Computed values

mBJ predicts that ZnMg5O6 (P4/mmm, no. 123) has a calculated smallest direct gap of 5.882 eV.
DD-r²SCANH predicts that HfSrSe3 (P-1, no. 2) (using the BaHfSe3 cell parameters) has a calculated smallest direct gap of 1.500 eV.
rev-vdW-DF2 gives CdPb4Se2Te3 (R3m, no. 160) a calculated smallest direct gap of 0.668 eV.
DD-RSH-CAM gives SrSnH6 (Fm-3m) a calculated smallest direct gap of 4.874 eV.
HSE12s predicts that ordered Sn0.25Si0.75 (R-3m, no. 166) ((0001) in-plane biaxial strain of -1.5%) has a calculated smallest direct gap of 1.081 eV, an energy relative to the unstrained cell of 6.271 meV/atom and a mean in-plane stress, positive in tension of -2.927 GPa.
In experiments on AgI (P63mc), the band gap is 2.8 eV. HSE06+D3 predicts that AgI (P-3m1, no. 164) has a calculated smallest direct gap of 2.647 eV.
hybrid DFT (HSE06) gives Ag3CuSi2Se6 (P1, no. 1) a calculated smallest direct gap of 1.770 eV.
Measurements on In0.5Ga0.5N (alloy, wurtzite, P63mc) find a band gap of 1.75 eV (film, 295 K, optical absorption). DFT-PBEsol predicts that ordered In0.5Ga0.5N (R3m, no. 160) ((0001) in-plane biaxial strain of +1%) has a calculated smallest direct gap of 0.178 eV.
When In0.8Ga0.2As (alloy, zinc blende, F-43m) is measured, the band gap is 0.52 eV (film, 300 K, photoluminescence). hybrid DFT (HSE06) predicts that ordered In0.8Ga0.2As (Imm2, no. 44) has a calculated smallest direct gap of 0.496 eV.
hybrid DFT (HSE06) gives CdK2Br2Cl2 (C2/m, no. 12) ((001) in-plane biaxial strain of -0.75%) a calculated smallest direct gap of 4.752 eV, an energy relative to the unstrained cell of 0.270 meV/atom and a mean in-plane stress, positive in tension of -0.186 GPa.
DFT-PBEsol predicts that ordered Cd0.5Mg0.5S0.5Se0.5 (R3m, no. 160) ((0001) in-plane biaxial strain of -1.5%) has a calculated smallest direct gap of 1.108 eV.
hybrid DFT (HSE06) predicts that KAuSe2 (P4/mbm) (-1% biaxial strain in the (100) plane) has a calculated smallest direct gap of 2.033 eV, an energy relative to the unstrained cell of 1.125 meV/atom and a mean in-plane stress, positive in tension of -0.636 GPa.
HSE12s predicts that Ge7Si9 (P3m1) has a calculated smallest direct gap of 1.183 eV.
hybrid DFT (HSE06) gives Bi2Mg2Sr (I4/mmm, no. 139) a calculated smallest direct gap of 0.527 eV.
r²SCANh predicts that LaBi2O4I (P4/mmm) has a calculated smallest direct gap of 2.519 eV.
r²SCANh predicts that AuAg2Na3F6 (C2/m, no. 12) ((001) in-plane biaxial strain of -0.8%) has a calculated smallest direct gap of 3.184 eV.
DFT (r2SCAN) gives AuLaO3 (Ama2, no. 40) a calculated smallest direct gap of 2.237 eV.
DFT (LDA) predicts that ordered In0.5Al0.5BN2 (Pm, no. 6) (-0.75% [001] uniaxial strain) has a calculated smallest direct gap of 2.263 eV.
hybrid DFT (HSE06) predicts that AcAg2BS4 (I222) (-3.6% uniaxial strain along [100], other dimensions held) has a calculated smallest direct gap of 1.475 eV.
LAK predicts that BiMgCsBr6 (P312, no. 149) has a calculated smallest direct gap of 4.043 eV.
In the lab, TiBaO3 (tetragonal, P4mm) shows a smallest direct gap of 3.05 eV (single crystal, 298 K, from k^2 extrapolation, optical absorption edge). hybrid DFT (HSE06) gives rhombohedral TiBaO3 (R3m, no. 160) a calculated smallest direct gap of 4.347 eV.
HSE03 gives GeTiO4 (C2221, no. 20) a calculated smallest direct gap of 5.998 eV.
evGW@r²SCAN predicts that CsSnH (Ama2) (+1.5% shear strain between [010] and [100]) has a calculated smallest direct gap of 1.815 eV.
As measured, Mg0.5Zn0.5O (alloy, P63mc) has a band gap of 4.5 eV (film). GW (G0W0@r²SCAN) predicts that ordered Mg0.5Zn0.5O (P4/mmm, no. 123) (-1% [110] uniaxial strain) has a calculated smallest direct gap of 5.044 eV.
optPBE-vdW predicts that BaSr2Tl3S3Cl3 (Cm) (+2% biaxial strain in the (001) plane) has a calculated smallest direct gap of 2.551 eV.
Measurements on NbLaO4 (monoclinic fergusonite, C2/c) find a band gap of 4.35 eV (powder, UV-vis diffuse reflectance). hybrid DFT (HSE06) gives NbLaO4 (P2/c, no. 13) a calculated smallest direct gap of 5.223 eV.
ωB97X gives Sr2ScTaO6 (P4/mmm) (on the lattice of Ba2ScTaO6) a calculated smallest direct gap of 9.664 eV.
QSGW predicts that 1T-PtS2 (P-3m1) has a calculated smallest direct gap of 1.553 eV.
r²SCANh predicts that ordered Zr0.5Ti0.5S2Br2 (C2, no. 5) has a calculated smallest direct gap of 1.982 eV.
In the lab, unstrained GeBi4Te7 (P-3m1) shows a band gap of 0.21 eV (electrical resistivity). DD-r²SCANH gives GeBi4Te7 (P-3m1, no. 164) (-2.4% [11-20] uniaxial strain, lateral dimensions fixed) a calculated smallest direct gap of 0.772 eV.
hybrid DFT (HSE06) predicts that HgLaAsO (P4/nmm, no. 129) has a calculated smallest direct gap of 0.850 eV.
HSE06+D3(BJ) predicts that ordered W0.5Mo0.5S1.5Se0.5 (P3m1, no. 156) (+3.6% [0001] uniaxial strain, lateral dimensions fixed) has a calculated smallest direct gap of 1.455 eV.